{"formula": "Ni4Ru3Al", "sg": "No. 47", "xc": "MACE-MPA-0 (machine-learned potential)", "lowest optical phonon at the zone centre (negative if imaginary) [cm⁻¹]": 111.2}
{"formula": "C9Fe3O9Te2", "sg": "P-1", "xc": "r²SCAN+rVV10+SOC", "remark": "doubtful", "electron effective mass [electron masses]": 5.11}
{"formula": "ordered Hf0.5Zr0.5SiC2", "sg": "No. 156", "case": "+4.5% biaxial strain parallel to (0001)", "xc": "DFT (PBEsol)", "volume [Å³ per atom]": 14}
{"formula": "KVF2Cl2", "sg": "No. 123", "xc": "MACE-MPA-0 (machine-learned potential)", "elastic constant C44 [GPa]": 11.73, "Poisson's ratio (Hill average)": 0.292, "longitudinal speed of sound in a polycrystal [km/s]": 5.532, "transverse speed of sound in a polycrystal [km/s]": 2.998, "elastic Debye temperature [K]": 354.9}
{"formula": "yttrium dicarbide (YC2)", "sg": "No. 15", "xc": "DFT (r2SCAN)", "bulk modulus [GPa]": 102}
{"formula": "Pt2CoPdNi4Si4", "sg": "Amm2", "xc": "DFT (PBEsol)", "density of states within about 0.4 eV of the Fermi level [states/eV per atom]": 0.356}
{"formula": "Fe2AlGe", "sg": "Fmm2", "case": "no spin", "xc": "DFT (PBEsol)", "lattice constant a [Å]": 5.675, "lattice constant b [Å]": 11.35, "lattice constant c [Å]": 11.32, "density [g/cm³]": 7.702, "mean distance to the nearest neighbour [Å]": 2.426}
{"formula": "HgMg2S3", "sg": "No. 156", "xc": "DFT (r2SCAN)", "electron effective mass [electron masses]": 0.20}
{"formula": "Li10SiP2Se12", "sg": "P42mc", "case": "+0.5% uniaxial strain along [100]", "xc": "hybrid DFT (HSE06)", "electron effective mass [electron masses]": 0.46}
{"formula": "K2Li2MoO4", "sg": "No. 12", "xc": "CHGNet 0.3.0 (machine-learned potential)", "volume [Å³ per atom]": 14}
{"formula": "stannite-type CuMn2InSe4", "case": "under uniaxial strain of +0.5% in the [110] direction", "xc": "MACE-MPA-0 (machine-learned potential)", "energy relative to the unstrained cell [meV/atom]": 0.079, "uniaxial stress, positive in tension [GPa]": 0.194}
{"formula": "ordered ZnS0.25Te0.75", "sg": "No. 156", "xc": "DFT (r2SCAN)", "hole mass (harmonic mean over directions) [m_e]": 0.289}
{"formula": "V6Ga2C", "sg": "No. 139", "xc": "PET-MAD-S 1.6 (machine-learned potential)", "lowest optical phonon at the zone centre (negative if imaginary) [cm⁻¹]": 108.6}
{"formula": "sulfur (S)", "sg": "No. 20", "xc": "PET-OMAD-S+D3(BJ) (machine-learned potential)", "volume [Å³ per atom]": 21, "lab value": "S (Fddd): volume = 25.76 Å³/atom (298 K, diffraction)"}
{"formula": "K2CuAuBr6", "sg": "No. 139", "case": "cell parameters taken from K2CuAuCl6", "xc": "DFT (r2SCAN)", "density of states within about 0.2 eV of the Fermi level [states/eV per atom]": 0.154}
{"formula": "SrAg2SnS4", "sg": "No. 23", "case": "under uniaxial strain of -1.6% in the [010] direction", "xc": "MS0", "volume [Å³ per atom]": 24}
{"formula": "Ba3HfZr2P6", "sg": "No. 12", "xc": "hybrid DFT (HSE06)", "volume [Å³ per atom]": 25}
{"formula": "PtCu3Al6", "sg": "P3m1", "xc": "DFT (PBEsol)", "formation energy [eV per atom]": -0.4}
{"formula": "Ba2YAgO4", "sg": "No. 123", "case": "at 10 GPa", "xc": "HSEsol", "volume [Å³ per atom]": 18}
{"formula": "RuN3O3I", "sg": "P63mc", "case": "on the lattice of RuN3O3Br", "xc": "r²SCAN+D3(BJ)", "remark": "doubtful", "electron effective mass [electron masses]": 6.03}
{"formula": "ordered Hf0.5Zr0.5Si", "sg": "No. 123", "case": "under uniaxial strain of +3% in the [100] direction", "xc": "SCAN", "density of states within about 0.2 eV of the Fermi level [states/eV per atom]": 0.202, "mean Fermi velocity [10⁵ m/s]": 4.233, "energy relative to the unstrained cell [meV/atom]": 4.101, "uniaxial stress, positive in tension [GPa]": 2.475}
{"formula": "ordered Ga0.6Al0.4As", "sg": "No. 119", "xc": "hybrid DFT (HSE06)", "remark": "doubtful: the k-mesh, or the interpolation on it, may be too coarse", "calculated band gap [eV]": 1.8, "lab value": "Ga0.6Al0.4As (alloy, F-43m): band gap = 1.92 eV (film, 296 K, band-edge photoluminescence peak energy, composition by AES)"}
{"formula": "sulfur trioxide (SO3)", "sg": "No. 14", "xc": "rev-vdW-DF2", "electron effective mass [electron masses]": 0.82}
{"formula": "Ti4MnAg3", "sg": "No. 123", "xc": "DFT (LDA)", "magnetic moment [μB per atom]": 0.0}
{"formula": "9R-zinc sulfide", "xc": "MS2", "hole mass (harmonic mean over directions) [m_e]": 0.430, "lab value": "ZnS (phase not stated): hole mass = 0.58 m_e"}
{"formula": "La3TiO", "sg": "No. 221", "xc": "SevenNet-0 (machine-learned potential)", "volume [Å³ per atom]": 27}
{"formula": "Ce2AgAuSn2", "sg": "No. 156", "case": "cell parameters taken from Ce2AgAuGe2", "xc": "DFT (r2SCAN)", "remark": "doubtful: the cell isn't fully relaxed", "magnetic moment [μB per atom]": 0.3}
{"formula": "CoFeAs", "sg": "No. 216", "xc": "PET-OMat-S (machine-learned potential)", "volume [Å³ per atom]": 13}
{"formula": "TiNi6P", "sg": "No. 123", "xc": "SG4", "volume [Å³ per atom]": 11}
{"formula": "ordered W0.5Mo0.5S0.5Se1.5", "sg": "No. 12", "xc": "r²SCAN+D3(BJ)", "lattice constant a [Å]": 26.42, "lattice constant b [Å]": 3.266, "lattice constant c [Å]": 5.657, "density [g/cm³]": 7.632, "mean distance to the nearest neighbour [Å]": 2.467, "β of the conventional cell [°]": 101.9}
{"formula": "hcp nickel", "sg": "No. 194", "xc": "WC", "calculated band gap [eV]": 0.0, "lab value": "Ni (Fm-3m): band gap = 0 eV (a metal, no gap)"}
{"formula": "CoCu5Al", "sg": "No. 107", "xc": "PET-OMat-S (machine-learned potential)", "formation energy [eV per atom]": 0.0}